First-principles data

NbCoPtAl [Pmmm] | GGA-PBEsol | average volume per atom: 14.1 Å^3/atom
CsSnIClBr [Pmm2], 2 + 2 superlattice | PET-OMat-S (machine-learned potential) | average volume per atom: 43.1 Å^3/atom
Cd3HgSe2Te2 [P3m1] | LDA | average volume per atom: 30.6 Å^3/atom
TiCoPtAl [Pmmm] | MACE-MPA-0 (machine-learned potential) | average volume per atom: 13.9 Å^3/atom
Al2B2N2AsP [P3m1], 1 + 1 superlattice | GGA-PBE | average volume per atom: 12.1 Å^3/atom
zirconium tetrachloride [P2/c] | MACE-MPA-0+D3(BJ) (machine-learned potential) | average volume per atom: 28.4 Å^3/atom; vs experiment: volume = 27.82 Å³/atom (diffraction)
MoWGe2Si2 [Cmmm], 1 + 1 superlattice | GGA-PBE | average volume per atom: 14.5 Å^3/atom
NbMoS4 [P-6m2] | PBE+D3(BJ) | average volume per atom: 17.9 Å^3/atom